r2SCAN gives PdCu3 in Cmcm a mean atomic volume of 12.5 Å³ per atom. In the lab, PdCu3 (P4/mmm) shows a volume of 12.50 Å³/atom (diffraction).
r2SCAN+D3(BJ)-ATM gives HfTiGe2O8 in I-4 (at 8 GPa) a direction-averaged optical dielectric constant of 5.110, a polarization-averaged long-wavelength refractive index of 2.261 and an optical anisotropy Δn (n$_e$ − n$_o$) of -0.080.
PBEsol gives Ba2Sr4Ni2SO7 in P-1 a mean nearest-neighbour distance of S of 2.835 Å.
PET-MAD-S 1.6 (machine-learned potential) gives YScInN3 in P3m1 a mean atomic volume of 12.8 Å³ per atom.
SOGGA11 gives tetragonal YSc$_2$Ga$_2$N$_5$ in I4/mmm a mean atomic volume of 11.5 Å³ per atom.
HSE06 predicts that K2CrO2 in P-3m1 has an average DOS within approximately ±0.2 eV of the Fermi level of 0.135 states/eV per atom, a spin polarization near the Fermi level of 0.64 % and a maximum local spin moment of 2.719 Bohr magnetons.
PBEsol predicts that tetragonal HfZrTa$_2$Ge$_2$ in I4mm (under uniaxial strain of -1% in the [110] direction) has a mean atomic volume of 17.9 Å³ per atom.
SCAN predicts that tetragonal ordered CuS$_{0.5}$Te$_{0.5}$ in P$\bar{4}$m2 has an average DOS within approximately ±0.2 eV of the Fermi level of 0.577 states/eV per atom and a mean Fermi speed of 4.970 10⁵ m/s.
mBEEF predicts that hexagonal RuCu$_3$ in P$\bar{6}$m2 has an average DOS within approximately ±0.2 eV of the Fermi level of 0.679 states/eV per atom.
r2SCAN predicts that trigonal ordered LiSe$_{0.75}$S$_{0.25}$ in P3m1 (+1.8% shear deformation between [0001] and [11$\bar{2}$0]) (remark: without LO-TO splitting) has a highest optical phonon frequency at Γ of 358 1/cm.
PBEsol predicts that tetragonal ZrIr$_2$Ga in I4/mmm (in the unit cell of TiIr$_2$Ga) has an average DOS within approximately ±0.2 eV of the Fermi level of 0.225 states/eV per atom and a mean Fermi speed of 8.660 10⁵ m/s.
PET-OMat-S (machine-learned potential) predicts that monoclinic TiNb$_4$ in C2/m has a mean atomic volume of 18.1 Å³ per atom.